Computed values

Mo1 Nb2 W8 (C2/m) was studied in PET-MAD-S 1.6 (machine-learned potential), where its mean atomic volume equals 16.3 A^3/atom.
In experiments on CoSe2 (Pa-3), the volume is 16.76 Å³/atom (diffraction). orthorhombic CoSe2 was studied in PET-OMat-S (machine-learned potential), where its mean atomic volume equals 17.3 A^3/atom.
When Ca2 Ge1 O4 (Pnma) is measured, the volume is 14.46 Å³/atom (295 K, diffraction). Ca2 Ge1 O4 (Fddd) was studied in DFT-r2SCAN, where its mean atomic volume equals 13.9 A^3/atom.
In3 N1 Sb2 (I-4m2) was studied in DFT-r2SCAN, where its mean atomic volume equals 27.3 A^3/atom.
In the lab, Ba1 O1 S1 Zn1 (Cmcm) shows a volume of 19.47 Å³/atom (240 K, diffraction). Ba1 O1 S1 Zn1 (Pca21) was studied in DFT-r2SCAN, where its mean atomic volume equals 21.1 A^3/atom.
Within DFT-PBEsol, Hf3 N8 Sc2 Zr3 (Fmmm) is found to have a mean atomic volume of 11.5 A^3/atom.
Within PET-OMat-S (machine-learned potential), Ba2 Mn1 O6 U1 (Fm-3m) is found to have a mean atomic volume of 15.7 A^3/atom.
In3Ga3PAs5 (R3) was studied in DFT-r2SCAN, where its mean atomic volume equals 25.1 A^3/atom.
Mg3 Y1 Zn3 (P63/m) was studied in PET-OMat-S (machine-learned potential), where its mean atomic volume equals 20.4 A^3/atom.
Within DFT-PBEsol, Cu3 S1 Se3 V1 (R3m) is found to have a mean atomic volume of 20.2 A^3/atom.
Within DFT-PBEsol, As2 Ca2 Pt1 (C2/m) is found to have a mean atomic volume of 21.9 A^3/atom.
Within r²SCAN+rVV10, C1 Mg1 N2 (P63/mmc) is found to have a mean atomic volume of 10.7 A^3/atom.
In1 Mn1 Nb2 (P4/mmm) was studied in MACE-MPA-0 (machine-learned potential), where its mean atomic volume equals 17.5 A^3/atom.
Within DFT-PBEsol, Cr2 Mn3 V1 (P4/mmm) is found to have a mean atomic volume of 11.0 A^3/atom.
Ge1 S4 Se4 Sn3 (P222) was studied in DFT (LDA), where its mean atomic volume equals 26.9 A^3/atom.
Within BEEF-vdW, Si5 Ta2 Zr4 (C2/m) is found to have a mean atomic volume of 19.7 A^3/atom.
Within PET-OMat-S+D3(BJ) (machine-learned potential), Al2 B1 In2 P5 (Cm) is found to have a mean atomic volume of 20.0 A^3/atom.
W2S3Te (P2/m) was studied in r²SCAN+D3(BJ)-ATM+SOC, where its mean atomic volume equals 20.0 A^3/atom.
Ba3 Bi4 O10 Sr1 (Pmc21) was studied in DFT-PBEsol, where its mean atomic volume equals 20.5 A^3/atom.
Within r²SCAN+D3(BJ), Hf1 S3 Se1 Zr1 (Cm) is found to have a mean atomic volume of 23.2 A^3/atom.
Li4CuNBr2 (Immm) was studied in DFT-PBEsol, where its mean atomic volume equals 16.9 A^3/atom.
O4 Ti7 Zr1 (P3m1) was studied in DFT-r2SCAN, where its mean atomic volume equals 12.7 A^3/atom.
Within DFT-r2SCAN, Co1 Hf3 In2 Zr3 (P-62m) is found to have a mean atomic volume of 21.1 A^3/atom.
BaAlSiF (P4/nmm) was studied in r²SCAN+D4+SOC, where its mean atomic volume equals 21.6 A^3/atom.
Al2 As2 In1 Sb1 (I-4m2) was studied in r²SCAN+D4+SOC, where its mean atomic volume equals 26.5 A^3/atom.
Within DFT-r2SCAN, BaInP (P4/nmm) is found to have a mean atomic volume of 33.4 A^3/atom.
Within EAM (force field), Ag7Au2Cu6 (R3) is found to have a mean atomic volume of 16.7 A^3/atom.
F7 Ga2 Rb1 (Cmmm) was studied in DFT-r2SCAN, where its mean atomic volume equals 12.6 A^3/atom.
Cu1 La1 Mg1 Zn1 (F-43m) was studied in DFT-PBEsol, where its mean atomic volume equals 20.4 A^3/atom.
Fe8 Ge1 Si3 Zr2 (Amm2) was studied in DFT-HSE06 (remark: doubtful), where its mean atomic volume equals 14.2 A^3/atom.
Within PET-OMat-S (machine-learned potential), Ag1 Ba1 Ca1 Pd1 (C2) is found to have a mean atomic volume of 30.0 A^3/atom.
Sr2PdCuAs2 (P-6m2) was studied in MACE-MPA-0 (machine-learned potential), where its mean atomic volume equals 23.5 A^3/atom.